## TiRu2Ga in P4/mmm, tetragonal
PET-OMat-S (machine-learned potential) results
formation energy from the elements: -0.58 eV per atom

## L11 PtCu in R-3m, rhombohedral
revPBE results
formation energy from the elements: -0.17 eV per atom

## CaRh2P2 in I4/mmm
PBEsol results
formation energy from the elements: -1.04 eV per atom

## NaNGeO in R3m, rhombohedral
PBEsol results
formation energy from the elements: -0.22 eV per atom

## AgCu2Sn in P-6m2, hexagonal
PET-OMat-S (machine-learned potential) results
formation energy from the elements: 0.16 eV per atom

## CdHgS2 in Cm
PET-OMAD-S (machine-learned potential) results
formation energy from the elements: -0.41 eV per atom

## TaSiC2 in P-4m2, tetragonal
PBE results
formation energy from the elements: 0.18 eV per atom

## W3Ta2 in R-3m, rhombohedral
PBEsol results
formation energy from the elements: -0.12 eV per atom

## L12 CuPd3
PET-OMAD-S (machine-learned potential) results
formation energy from the elements: -0.05 eV per atom

## SnS in P42/mmc, tetragonal
PBEsol results
formation energy from the elements: -0.18 eV per atom
lab value: SnS (Pnma): formation enthalpy = -100 kJ/mol (298 K)

## WMoGe in R3m, rhombohedral
PW91 results
formation energy from the elements: 0.29 eV per atom

## Cd2HgS2Se in I-4m2, tetragonal
WC results
remark: doubtful: it includes the strain energy of another functional's geometry
formation energy from the elements: -0.44 eV per atom

## MgHgSe2 in P3m1, trigonal
r²SCAN results
formation energy from the elements: -0.84 eV per atom

## RuCuAl in I4mm, tetragonal
PBEsol results
formation energy from the elements: -0.16 eV per atom

## Rb4I3F in Pm-3m
PBEsol results
formation energy from the elements: -1.76 eV per atom

## YSc2InN4 in Cmmm, orthorhombic
PBEsol results
formation energy from the elements: -1.41 eV per atom

## AlB2-type TiB2 in P6/mmm, hexagonal
r²SCAN results
formation energy from the elements: -1.12 eV per atom
lab value: formation enthalpy = -72 kcal/mol (298 K)

## HfTiSi4 in F222, orthorhombic
PET-OMat-S (machine-learned potential) results
formation energy from the elements: -0.48 eV per atom

## SbGa2AlN4 in P-4m2, tetragonal
PET-OMat-S (machine-learned potential) results
formation energy from the elements: -0.28 eV per atom

## WMoGeSi in Pmm2, orthorhombic
PBEsol results
formation energy from the elements: -0.11 eV per atom

## Ba3PbSe4 in Pm-3m
LDA results
formation energy from the elements: -1.66 eV per atom

## TaMoN2 in Pmm2, orthorhombic
PET-OMat-S (machine-learned potential) results
formation energy from the elements: -0.83 eV per atom

## FeAg3 in Pm-3m, cubic
AM05 results
remark: not the ground state; doubtful: it includes the strain energy of another functional's geometry
formation energy from the elements: 0.41 eV per atom

## TiSi2 in I4/mcm, tetragonal
PBE results
remark: doubtful: it includes the strain energy of another functional's geometry
formation energy from the elements: -0.01 eV per atom
lab value: TiSi2 (Fddd): formation enthalpy = -171 kJ/mol (solute-solvent drop calorimetry)